Simulation summary

1. orthorhombic magnesium cadmium sulfide (MgCd₄S₅) (Imm2, orthorhombic): DFT-r2SCAN volume per atom 25 Å³ per atom
2. tetragonal NaH₂N (P4̄2₁m, tetragonal): rVV10 volume per atom 10 Å³ per atom; vs observed: NaH2N (Fddd): volume = 11.79 Å³/atom (diffraction)
3. tetragonal zinc cadmium oxide (ZnCdO₂) (I4̄2d, tetragonal), 12 GPa: DFT-r2SCAN volume per atom 12 Å³ per atom
4. rhombohedral intermetallic Sr₂Cu₃Sn (R3̄m, rhombohedral): r2SCAN+D3(BJ)-ATM+SOC volume per atom 21 Å³ per atom
5. rhombohedral intermetallic BaRhAg₂ (R3m, rhombohedral): PET-MAD-S 1.6 (machine-learned potential) volume per atom 25 Å³ per atom
6. hexagonal ZnS: r2SCAN+D3(BJ)-ATM volume per atom 19 Å³ per atom; vs observed: volume = 19.81 Å³/atom (diffraction)
7. monoclinic Li₂CdSnS₃Se (Cm, monoclinic): mBEEF volume per atom 24 Å³ per atom
8. cubic intermetallic MgYCu₄ (F4̄3m, cubic): r2SCAN+SOC volume per atom 15 Å³ per atom
9. orthorhombic intermetallic Mg₂MnHf₃Ir₆ (Immm, orthorhombic): HSEsol volume per atom 16 Å³ per atom
10. LaZnGa3 (I-4m2): BEEF-vdW volume per atom 21 Å³ per atom
11. tetragonal intermetallic CoNi₅ (P4/mmm, tetragonal): DFT-r2SCAN volume per atom 11 Å³ per atom
12. rhombohedral Ga₃B₂NP₄ (R3m, rhombohedral): HSE03 volume per atom 15 Å³ per atom
13. trigonal gallium aluminum arsenide (GaAlAs₂) (P3m1, trigonal), biaxially strained by +0.5% in the (0001) plane: CHGNet 0.3.0 (machine-learned potential) volume per atom 24 Å³ per atom
14. CsRb3K2As2 (P3m1), -1% uniaxial strain along [0001]: SevenNet-0 (machine-learned potential) volume per atom 43 Å³ per atom
15. tetragonal In₃SbSe₂ (I4/mmm, tetragonal), +1.6% [110] uniaxial strain: DFT (LDA) volume per atom 25 Å³ per atom
16. tetragonal intermetallic HfZr₃Zn₂ (P4mm, tetragonal): DFT-r2SCAN volume per atom 20 Å³ per atom
17. Al5PSb4 (R3m): DFT-r2SCAN volume per atom 28 Å³ per atom
18. tetragonal potassium gold carbide (KAuC₂) (P4₂/mmc, tetragonal), biaxially strained by -1.2% in the (001) plane: r2SCAN+rVV10 volume per atom 23 Å³ per atom
19. tetragonal intermetallic TaRu₅ (P4/mmm, tetragonal): HSEsol+SOC volume per atom 14 Å³ per atom
20. rhombohedral indium gallium aluminum arsenide (InGa₃AlAs₅) (R3m, rhombohedral): DFT-PBEsol volume per atom 24 Å³ per atom
21. PtN2 (Pa-3), +0.75% uniaxial strain along [001]: DFT-r2SCAN volume per atom 9 Å³ per atom
22. B2 VRu (Pm3̄m, cubic), biaxially strained by -1.5% in the (110) plane: DFT-HSE06 volume per atom 13 Å³ per atom; vs observed: unstrained VRu (Pm-3m): volume = 13.37 Å³/atom (diffraction)
23. hexagonal sodium vanadium chloride (NaVCl₃) (P6₃/mmc, hexagonal): DFT-r2SCAN (remark: not the ground state) volume per atom 24 Å³ per atom
24. NiCu2 (I4/mmm): DFT-r2SCAN volume per atom 11 Å³ per atom